Simulation summary

We ran GGA-PBE on MgCdSn$_2$O$_6$ in #8 (-3% strain along the [100] axis, no transverse cell relaxation) and found that its mean electron effective mass is 0.24 m_e.

When TaNbW$_2$Al$_{12}$ in #47 is calculated with r²SCAN, the volume is 15.3 Å³/atom.

When BaCaMg4As4 in P2/m is calculated with GGA-PBEsol, the lattice constant a is 7.378 Å, the lattice constant b is 4.404 Å, the lattice constant c is 7.629 Å, the density is 3.847 g/cm³, the mean distance to the nearest neighbour is 2.755 Å and the β of the conventional cell is 90.27 °.

When SnHgSe$_2$ in #8 ((001) biaxial strain, ε = -0.5%) is calculated with PBE+D3(BJ) (remark: doubtful: the gap is so narrow that the bands may be crossed or inverted), the calculated smallest direct gap is 0.452 eV.

When CdZn$_5$O$_6$ in #8 is calculated with SCAN (remark: doubtful: it includes the strain energy of another functional's geometry), the formation energy is -1.54 eV/atom.

We ran PBE+D3(BJ) on 3R-NbS$_2$ and found that its density is 4.707 g/cm³, its mean distance to the nearest neighbour is 2.464 Å, its lattice constant a is 3.299 Å, its lattice constant c is 17.63 Å and its mean distance from the Nb site to its 6 nearest neighbours is 2.465 Å. When it is measured, the density is 4.4 g/cm³ (rhombohedral, 298 K) and a = 3.33, c = 17.81 Å (3R).

When MgZn3O4 in Cm (Cm order with 46% unlike pairs) is calculated with GGA-PBEsol, the density is 4.980 g/cm³, the mean distance to the nearest neighbour is 1.969 Å, the lattice constant a is 10.40 Å, the lattice constant b is 6.490 Å, the lattice constant c is 7.648 Å and the β of the conventional cell is 132.7 °.

We ran LDA on Cs$_2$TlBiF$_6$ in #225 and found that its volume is 21.6 Å³/atom. Experiment gives it a volume of 23.01 Å³/atom (diffraction).